DFT results

compound  symmetry  case  method  volume [Å^3/atom]  experiment
GaAl5Sb6  Pmm2  -  PET-OMAD-S (machine-learned potential)  29.0  -
T′-La2CuO4  #139  under biaxial strain of +3% in the (110) plane  PBEsol  14.6  unstrained La2CuO4 (Cmce): volume 13.58 Å³/atom (diffraction)
Nb2TiSnS8  #2  -  rVV10  21.4  -
Bi2O2Se  #139  -  r2SCAN  18.7  volume 18.49 Å³/atom (diffraction)
CoPt3Al4  #146  under an applied pressure of 3 GPa  r2SCAN  13.7  -
GaAl2P3  #44  -  AM05  20.5  -
Ba2Ag3In  #8  -  r2SCAN  29.2  -
ZnTiN2  #122  under biaxial strain of +3% in the (001) plane  SG4  12.0  -
NbPd2  #71  under biaxial strain of -2% in the (100) plane  HSE06  15.2  -
FrCsAt2  #123  under biaxial strain of +1.6% in the (001) plane  r2SCAN  55.2  -
Ti3Mo2Rh  #123  -  PBEsol  15.0  -
Rb2LuInI6  #225  -  r2SCAN  49.0  -
Ag3VTe4  #215  -  PET-OMat-S (machine-learned potential)  34.5  -
MgAl2Te4  I-4  -  LDA  31.0  -
BaSr3Ni4Si4  I4mm  +1.5% biaxial strain in the (100) plane  r2SCAN  25.0  -
Sr2PoS  #123  -  optB88-vdW  34.2  -
RaBe2AsP  #63  -  HSE06  19.6  -
Ti2O  P42/mnm  -  r2SCAN  12.2  -
KTlPb2Cl6  #146  -  PET-MAD-S 1.6 (machine-learned potential)  33.6  -
Hf2MoTiN2  #38  -  PET-MAD-S 1.6 (machine-learned potential)  13.7  -
MgZr2Rh  #99  +1% [110] uniaxial strain  HSE06  19.6  -
CaNiCu2  #160  -  HSE06  17.9  -
ZrAl2Ge  #139  -  rev-vdW-DF2  17.5  -
NbMoCN  R3m  -  PBEsol  10.6  -
CrC4  P4/mnc  -  SCAN+rVV10  9.6  -
Y2IrSi  #38  +2% [001] uniaxial strain  PET-OMat-S (machine-learned potential)  22.2  -
delafossite AgInO2  R-3m  -  OFR2  14.7  volume 14.63 Å³/atom (diffraction)
V8Ni3Pd  #12  -  SevenNet-0 (machine-learned potential)  13.1  -
HfZrTiTe6  #156  -  r²SCAN+D3(BJ)  29.4  -
VFeF6  R-3  -  r²SCAN+rVV10  11.9  -
PdSe2  #14  under biaxial strain of +1% in the (001) plane  LDA  19.8  unstrained PdSe2 (Pbca): volume 21.20 Å³/atom (diffraction)
Rh3Pt3Au2Zn4  #139  -  HSE06  14.5  -